First-principles data

CuAlTe2 (I-42d) was studied in B3LYP, where its theoretical min. direct gap equals 2.29 eV. When it is measured, the band gap is 2.06 eV (chalcopyrite, 300 K).
brown phase BaNd₂CuO₅ was studied in HSE06 (remark: of the electrons alone, at long wavelengths), where its index of refraction (n) equals 2.11 and its birefringence δ equals 0.0254.
Within HSE06, Ruddlesden-Popper strontium orthotitanate is found to have a lattice parameter a of 3.881 angstrom and a c-axis lattice parameter of 12.549 angstrom. In experiments on it, a = 3.88, c = 12.6 Å (K2NiF4 type, X-ray diffraction).
monoclinic lithium zirconate was studied in RPBE, where its mean atomic volume equals 11 Å3/atom.
Within HSE06, rock-salt sodium bromide (remark: without LO-TO splitting) is found to have a highest phonon wavenumber at q = 0 (without LO–TO splitting) of 126 cm-1. When NaBr (Fm-3m) is measured, the highest zone-centre phonon is 135 cm⁻¹ (film, far-infrared transmission).
double perovskite Ca₂AlTaO₆ was studied in LDA, where its εs equals 20. As measured, Ca(Al0.5Ta0.5)O3 (alloy, perovskite, P21/c) has a static permittivity of 20 (ceramic, microwave frequency).
Within revPBE, D022 VPt₃ is found to have a formation energy per atom of -0.5 eV/atom. As measured, VPt3 (I4/mmm) has a formation enthalpy of -110 kJ/mol (direct synthesis calorimetry at 1473 K).
Within r²SCAN0, RbPb₂Cl₅ (rubidium lead chloride) (P2₁/c) is found to have a mean atomic volume of 29 Å3/atom.
Within r2SCAN, alpha-ThSi2-type lanthanum disilicide is found to have a formation energy per atom of -0.7 eV/atom. Experiment gives it a formation enthalpy of -44.4 kcal/mol (298 K).
Within B3LYP, Ba₃Tb₂P₄S₁₆ (Pbcn) (remark: 4f levels left out) is found to have a theoretical min. direct gap of 3.85 eV.
AsSeI (P2₁/c) was studied in HSE06, corrected for spin-orbit coupling (remark: it relaxed far from the starting structure), where its theoretical bandgap energy equals 2.5 eV.
Ag2PdO2 (Immm) was studied in r2SCAN, where its theoretical min. direct gap equals 1.13 eV.
hexagonal sodium antimonide (P6₃/mmc) (on the r2SCAN+rVV10 structure) was studied in LC-ωPBE, where its theoretical min. direct gap equals 4.94 eV. As measured, it has a band gap of 1.1 eV (α).
Within PBEsol, YbCl₂ (ytterbium(II) chloride) (Pbca) is found to have a lattice parameter a of 6.558 angstrom, a lattice parameter b of 12.802 angstrom and a c-axis lattice parameter of 6.813 angstrom. As measured, YbCl2 (Pbca) has a = 6.7, b = 13.18, c = 6.96 Å (diffraction, on the paper's own axes).
TaCl4 (C2/m) was studied in r²SCAN0, where its theoretical bandgap energy equals 3.1 eV.
alpha-pentatantalum trisilicide was studied in revPBE+D3, where its mean atomic volume equals 15 Å3/atom. Measurements on Ta5Si3 (I4/mcm) find a volume of 15.44 Å³/atom (diffraction).